Computed values

Task: estimate the HSE result for ScAl2GaN4 (Cmmm).
Answer: calculated E_gap 3.48 eV

Q: What does B3LYP give for CaGa2Se2Te2 (Cccm) (+1.2% isotropic strain within the (001) plane)?
A: The calculated E_gap is 2.11 eV.

Q: What does LDA give for PuGa (P4/mmm) (remark: not the ground state; doubtful)?
A: The relative energy vs. the I4/mmm polymorph is 2.60 meV atom⁻¹.

Q: What does PBEsol+D3(BJ) give for N (C2/m) (at a pressure of 2 GPa)?
A: The calculated E_gap is 6.64 eV.
In experiments on N2 (Pa-3), the optical gap is 8.5 eV (film, 6 K, VUV absorption).

Q: What does SevenNet-0 (machine-learned potential) give for Hf2CrNi (P4/mmm) (remark: without LO-TO splitting)?
A: The ω_max(Γ) is 163 cm⁻¹.

Q: What does BEEF-vdW give for Fe7Si (I4/mmm)?
A: The net magnetic moment μ is 1.93 Bohr magnetons per atom.

Q: What does GGA-PBEsol give for cubic LaScO3 (remark: without LO-TO splitting)?
A: The ω_max(Γ) is 658 cm⁻¹.

Q: What does r²SCAN give for Ga2B2P3Sb (R3m) ((0001) plane strained biaxially by +4.5%, remaining dimensions unchanged)?
A: The direction-averaged hole mass mh (harmonic mean) is 0.191 m_e, the E(ε) − E(0) is 49.74 meV atom⁻¹ and the ⟨σ∥⟩ (tension positive) is 9.164 GPa.

Q: What does r²SCAN give for CsKZn2P2 (P-3m1)?
A: The elastic Debye temperature θD is 302.3 K.

Task: estimate the HSE06+D3 result for orthorhombic SiS2.
Answer: cell parameter a 5.567 Å, b 10.17 Å, c 5.534 Å, density ρ 1.954 g/cc, average nearest-neighbour interatomic distance 2.126 Å and minimum first-shell distance around S 2.126 Å
When it is measured, a = 5.564 Å (structure determination, on the paper's own axes) and the density is 2.02 g/cm³ (orthorhombic).

Q: What does vdW-DF give for RuCoCuAl (P4mm) (sheared by +1.5% between the [001] and [110] axes)?
A: The net magnetic moment μ is 0.34 Bohr magnetons per atom.

Q: What does BEEF-vdW give for Ta3Mo2CN4 (P3m1)?
A: The average volume per atom is 10.8 Å³ per atom.

Task: estimate the PET-OMat-S (machine-learned potential) result for Nb2NiSb (P21/m).
Answer: polycrystalline shear modulus in the Voigt-Reuss-Hill approximation 45.94 GPa, E_VRH 125.8 GPa, VRH Poisson's ratio 0.369, vL (polycrystal) 5.049 km/s, polycrystalline shear wave velocity 2.300 km/s and elastic Debye temperature θD 297.2 K

Q: What does r2SCAN+D3(BJ)-ATM give for C3H7NO2 (P-1)?
A: The average volume per atom is 9.0 Å³ per atom.
Experimentally, it has a volume of 9.91 Å³/atom (diffraction).

Q: What does PET-OMAD-S+D3(BJ) (machine-learned potential) give for C14H8O2 (P21/c)?
A: The average volume per atom is 9.5 Å³ per atom.
As measured, it has a volume of 9.93 Å³/atom (260 K, diffraction).

Task: estimate the HSE06+D3(BJ) result for VNb2WSe8 (Pmm2) (remark: doubtful: it includes the strain energy of another functional's geometry).
Answer: E_form -0.84 eV per atom

Q: What does rVV10 give for C6H4S4 (P-1) (at 1 GPa) (remark: without LO-TO splitting)?
A: The ω_max(Γ) is 3151 cm⁻¹.

Task: estimate the PET-OMat-S (machine-learned potential) result for NiIrGe2 (P21/c) (-2.25% isotropic strain within the (001) plane).
Answer: average volume per atom 14.4 Å³ per atom

Task: estimate the HSE result for PtPdGeSi (P4mm).
Answer: average volume per atom 15.0 Å³ per atom

Q: What does HSE give for CdZn2Se2Te (P3m1)?
A: The density ρ is 5.428 g/cc, the average nearest-neighbour interatomic distance is 2.554 Å, the cell parameter a is 4.227 Å, the c is 20.90 Å and the Cd-site bond length averaged over the 4 nearest neighbours is 2.679 Å.

Q: What does OFR2 give for ZrI2 (P-3m1)?
A: The electronic density of states near the Fermi level (within about 0.2 eV) is 0.607 states/eV per atom and the mean magnitude of the group velocity on the Fermi surface is 3.143 10⁵ m/s.

Q: What does r²SCAN give for Mn4FePtNi4 (P4mm) (+1.6% biaxial strain in the (001) plane)?
A: The net magnetic moment μ is 2.15 Bohr magnetons per atom.

Task: estimate the GGA-PBEsol result for Zn2TiSe4 (I-42m).
Answer: density ρ 4.868 g/cc, average nearest-neighbour interatomic distance 2.409 Å, cell parameter a 5.581 Å, c 10.83 Å and Ti-site bond length averaged over the 4 nearest neighbours 2.394 Å

Q: What does PET-OMat-S (machine-learned potential) give for NbRuCoPt (Pmmm)?
A: The average volume per atom is 14.3 Å³ per atom.